Task: estimate the PET-MAD-S 1.6 (machine-learned potential) result for W3VCN [Imm2] (+1.5% isotropic strain within the (010) plane).
Answer: average volume per atom 12.1 Å^3/atom

Task: estimate the hybrid DFT (HSE06) result for ordered Mg0.2Cd0.8O [I4/m] (-1% isotropic strain within the (100) plane).
Answer: average volume per atom 12.2 Å^3/atom

Task: estimate the DFT (r2SCAN) result for SrMgSSe [R3m].
Answer: average volume per atom 23.8 Å^3/atom

Task: estimate the DFT (r2SCAN) result for TiSiO4 [C2221].
Answer: average volume per atom 20.5 Å^3/atom

Q: What does hybrid DFT (HSE06) give for ordered Mg0.5Cd0.5S0.75Se0.25 [P3m1]?
A: The average volume per atom is 24.9 Å^3/atom.

Task: estimate the N12 result for Ga4NP2As [Cm].
Answer: average volume per atom 18.0 Å^3/atom

Task: estimate the non-SCC DFTB (tight binding) result for SiO2 [C2] (-2.4% isotropic strain within the (010) plane).
Answer: average volume per atom 13.6 Å^3/atom
Measurements on unstrained SiO2 (P3221) find a volume of 12.58 Å³/atom (298 K, diffraction).

Q: What does MACE-MPA-0 (machine-learned potential) give for SrCu2O3 [Pmmn]?
A: The average volume per atom is 13.7 Å^3/atom.

Q: What does DFT (r2SCAN) give for W3Ta [P4/mmm]?
A: The average volume per atom is 16.4 Å^3/atom.

Task: estimate the DFT (r2SCAN) result for In4NP3 [P3m1].
Answer: average volume per atom 23.1 Å^3/atom

Q: What does WC give for β-SiC (+1% isotropic strain within the (111) plane)?
A: The average volume per atom is 10.5 Å^3/atom.
As measured, unstrained SiC (F-43m) has a volume of 10.35 Å³/atom (diffraction).

Q: What does PET-MAD-S 1.6 (machine-learned potential) give for Sc4SbTe4 [C2/m]?
A: The average volume per atom is 28.1 Å^3/atom.

Task: estimate the DFT (PBEsol) result for BeAg2PbO4 [I-4].
Answer: average volume per atom 13.3 Å^3/atom

Q: What does DFT (LDA) give for BeAgVO4 [I-4]?
A: The average volume per atom is 12.2 Å^3/atom.

Q: What does PET-MAD-S 1.6 (machine-learned potential) give for Pt6Al2B [Fm-3m]?
A: The average volume per atom is 14.5 Å^3/atom.

Task: estimate the MACE-MPA-0 (machine-learned potential) result for PtCu2Al3 [Cmmm].
Answer: average volume per atom 13.7 Å^3/atom

Task: estimate the DFT (PBEsol) result for KZn4P2As [P4/mmm].
Answer: average volume per atom 20.1 Å^3/atom

Task: estimate the PET-MAD-S 1.6+D3(BJ) (machine-learned potential) result for Cd2Hg3STe4 [Cm] (-2.4% uniaxial strain along [010]).
Answer: average volume per atom 32.4 Å^3/atom

Q: What does DFT (r2SCAN) give for NaHf2N3 [P-3m1]?
A: The average volume per atom is 12.6 Å^3/atom.

Task: estimate the DFT (r2SCAN) result for CaCoMnGe2 [I-4m2] (+1% isotropic strain within the (001) plane).
Answer: average volume per atom 17.9 Å^3/atom

Task: estimate the DFT (r2SCAN) result for Cr [Pm-3n].
Answer: average volume per atom 11.5 Å^3/atom
As measured, Cr (Im-3m) has a volume of 11.99 Å³/atom (diffraction).

Task: estimate the HISS+SOC result for CaB2ZrO6 [R-3c].
Answer: average volume per atom 11.4 Å^3/atom

Task: estimate the GFN1-xTB (tight binding) result for β1-Ni3Si.
Answer: average volume per atom 12.6 Å^3/atom

Task: estimate the DFT (r2SCAN) result for ordered MgS0.5Se0.5 [R-3m].
Answer: average volume per atom 18.9 Å^3/atom

Q: What does PET-MAD-S 1.6 (machine-learned potential) give for Ti3Mo5 [P4mm]?
A: The average volume per atom is 16.1 Å^3/atom.

Task: estimate the PET-OMat-S (machine-learned potential) result for InO [I4/mmm].
Answer: average volume per atom 19.0 Å^3/atom

Task: estimate the DFT (r2SCAN) result for MgZn5S3Se3 [P3m1].
Answer: average volume per atom 21.7 Å^3/atom

Task: estimate the PET-OMat-S (machine-learned potential) result for ordered LiMg0.5Hg0.5N [R3m].
Answer: average volume per atom 12.1 Å^3/atom

Task: estimate the MACE-MPA-0 (machine-learned potential) result for ZnSiO3 [R-3c].
Answer: average volume per atom 11.2 Å^3/atom
Experiment gives ZnSiO3 (C2/c) a volume of 11.05 Å³/atom (diffraction).

Task: estimate the MACE-MPA-0 (machine-learned potential) result for TaAu5 [Cmmm] (remark: doubtful: it relaxed to a cell whose proportions differ from the given one's by over 8%).
Answer: average volume per atom 18.0 Å^3/atom

Task: estimate the r2SCAN+rVV10 result for ottemannite Sn2S3 (-0.5% isotropic strain within the (001) plane).
Answer: average volume per atom 23.6 Å^3/atom
Measurements on unstrained Sn2S3 (Pnma) find a volume of 23.34 Å³/atom (diffraction).

Q: What does N12 give for MoRu [Pmma]?
A: The average volume per atom is 14.4 Å^3/atom.